Y2ZrO3 [P-3m1] by r2SCAN meta-GGA -> formation energy -2.86 eV per atom
Mn6GaGe [P-6m2] by DFT (PBEsol) -> net magnetic moment 0.93 μB per atom
C18H10Cl2O2S2 [P-1], at 2 GPa by r2SCAN+D4 (remark: doubtful) -> mean electron effective mass 4.74 electron masses
CdTi2Mo [P4/mmm] by DFT (PBEsol) (remark: without LO-TO splitting) -> highest zone-center phonon frequency 274 cm⁻¹
Sc4RhCo2Hg [R-3m], biaxially strained by -2.4% in the (0001) plane by HSE06 hybrid DFT -> density of states within about 0.2 eV of the Fermi level 0.402 states/eV per atom, spin polarisation near the Fermi level -0.91 %, largest spin moment on one atom 1.777 μB
Ag3BrI2 [Imm2] by B3PW91 -> calculated smallest direct gap 2.687 eV
IrAlO4 [P-42_1m] by r2SCAN meta-GGA -> density 7.986 g/cm³, mean distance to the nearest neighbour 1.899 Å
CrZn3Se4 [P-43m], spin polarization neglected by DFT (PBEsol) -> density of states within about 0.4 eV of the Fermi level 1.342 states/eV per atom, energy relative to the ferromagnetic start 1635 meV per Cr atom
IrCu5 [R32] by MGGAC -> density of states within about 0.2 eV of the Fermi level 0.418 states/eV per atom
HfZrTiS3Se3 [Cm] by r2SCAN meta-GGA -> median energy of the optical transitions 2.812 eV
AgAuIn4 [P-6m2] by r2SCAN+SOC (remark: doubtful) -> density of states within about 0.4 eV of the Fermi level 0.306 states/eV per atom
L12 Pt3Sn [Pm-3m] by r2SCAN-L -> volume 16.7 Å³ per atom [measured: volume = 16.00 Å³/atom (diffraction)]
thortveitite-type Sc2Ge2O7 [C2/m], at 12 GPa by CHGNet 0.3.0+D3(BJ) (machine-learned potential) -> volume 11.5 Å³ per atom
defect chalcopyrite HgGa2Se4, +3% axial strain along [001] at fixed cross-section by HSE06@PBE -> calculated smallest direct gap 1.703 eV [measured: unstrained HgGa2Se4 (thiogallate, I-4): smallest direct gap = 1.95 eV (300 K, optical)]
Sr2AsI [R-3m] by rev-vdW-DF2 -> elastic constant C13 17.49 GPa, elastic constant C33 43.86 GPa, elastic constant C44 19.04 GPa, Poisson's ratio (Hill average) 0.236, longitudinal speed of sound in a polycrystal 3.508 km/s, transverse speed of sound in a polycrystal 2.061 km/s
RbNiO6I [P312], at 1.5 GPa by DFT-LDA -> mean electron effective mass 1.97 electron masses